DFT results

Within PBE, NbVCSi in R3m (-1.5% biaxial (0001) strain at constant perpendicular cell length) is found to have a theoretical band-gap energy of 0.00 eV. Within PBEsol, CrNbHfN₃ in P3m1 (uniaxial strain ε = +1% along [0001]) is found to have a theoretical band-gap energy of 0.00 eV. Within HSE06, SrO2 in I4/mmm is found to have a theoretical band-gap energy of 4.76 eV. IrAl2 in P4/mmm (+1% uniaxial strain along [110]) was studied in revTPSS, where its theoretical band-gap energy equals 0.00 eV. TiZrSr₂O₆ in P4mm (keeping the Ba₂ZrTiO₆ lattice) was studied in PBEsol, where its theoretical band-gap energy equals 2.46 eV. Co₂Sc₃Ge₃ in Cmcm was studied in r²SCAN, where its theoretical band-gap energy equals 0.00 eV. In experiments on WSSe (P3m1), the optical gap is 1.89 eV (film, 1 layer, 4 K, reflectance contrast and photoluminescence). Within PBE, WSSe in P-6m2 is found to have a theoretical band-gap energy of 0.82 eV. As measured, unstrained GeO2 (rutile, P42/mnm) has a band gap of 4.68 eV. Within HSE06, rutile GeO₂ (-0.5% equibiaxial strain in (001)) is found to have a theoretical band-gap energy of 3.23 eV.